Calculated properties

According to HSE06, Cs3UNp2S6 (C2/m) has a calculated Eg of 0.63 eV.
At the r2SCAN level, RaGaAtO6 (P312) shows a number of electrons in occupied 2p states per O atom of 5.0 and a VBM-referenced center of mass of the occupied O 2p partial DOS of -1.75 eV.
According to r²SCAN+U+rVV10, KZnMnBr5 (C2/c) has a net magnetization of 0.00 μ_B/atom.
According to r2SCAN, the W-Ni-Rh compound W2NiRh (Pmm2) has a worst-axis ρ0λ of 12.2 ×10⁻¹⁶ Ω m².
According to r²SCAN+U, Zn2CrSbO6 (P21/m) has an average net Bader charge per Zn atom of 1.36 e, an average net Bader charge per Cr atom of 1.91 e, an average net Bader charge per Sb atom of 3.06 e and an average net Bader charge per O atom of -1.28 e.
At the r2SCAN level, the V-Co-Ni compound VCoNi2 (P4/mmm) shows a ΔHf of -0.13 eV atom⁻¹.
According to r²SCAN+U, the sodium cobalt gallium oxide Na2CoGaO4 (R-3m) has an electric field gradient (EFG) Vzz at sodium nuclei of -1.41 ×10²¹ V/m², an asymmetry parameter of the electric field gradient at Na of 0.00, a modulus of the sodium nuclear quadrupole coupling e²Qq/h of 3.55 MHz, a highest Na NQR frequency of 1.78 MHz, an electric field gradient (EFG) Vzz at cobalt nuclei of -1.36 ×10²¹ V/m² and an asymmetry parameter of the electric field gradient at Co of 0.00.
According to r²SCAN+rVV10, UI2Cl (Cmcm) has a volume magnetization μ0M of 0.25 T.
At the r2SCAN level, Ba2AuO3 (Cmcm) shows an elastic stiffness constant C44 of 41.3 GPa, an elastic stiffness constant C55 of 30.7 GPa and an elastic stiffness constant C66 of 33.0 GPa.
According to r²SCAN+rVV10, La3Si3Cl2 (C2/m) has an elastic stiffness constant C46 of -3.1 GPa.
According to r2SCAN, the niobium manganese germanide NbMn6Ge6 (P6/mmm) has a logarithmic volume derivative of the magnetic moment of 0.95 and a bulk modulus (K) of 149 GPa.
According to r2SCAN, the lead magnesium zinc fluoride PbMgZnF6 (P-31c) has a VB1–VB2 splitting of 0.48 eV.
At the r2SCAN level, the indium tantalum oxide InTaO4 (I41md) shows an incompressibility of 212 GPa. When InTaO4 (P2/c) is measured, the bulk modulus is 179 GPa (powder, X-ray diffraction under pressure).
At the r²SCAN+rVV10 shifted to the HSE06 gap level, C7H20Cl3CoN4O5 (Pc) shows a long-wavelength limit of the optical refractive index n∞ of 1.66, an ε∞ of 2.75, a real part of the complex refractive index at 589 nm of 1.68, an optical anisotropy Δn in the long-wavelength limit of 0.019, a birefringence at 589 nm of 0.021 and an Abbe number Vd of 51.
At the r2SCAN level, the calcium tantalum oxide Ca4Ta2O9 (Pbcn) shows an electron DOS mass mde of 4.5 m₀, an electron effective density of states (Nc) at room temperature of 2.4e+20 cm⁻³, an E_CB2 − E_CB1 of 0.00 eV, a valence-band hole effective mass of 14 m₀, a m*_DOS,h of 11 m₀ and an effective density of states at the valence band edge at room temperature of 8.8e+20 cm⁻³.
According to r2SCAN, Ca5Si2As6 (Pbam) has a B/G of 1.68, a longitudinal wave speed cL of 4.98 km/s, a transverse sound velocity of 2.87 km/s, a Debye sound velocity vD of 3.19 km/s, a Debye temperature (ΘD) of 330 K and a minimum lattice thermal conductivity κ_min of 0.72 W/(m K).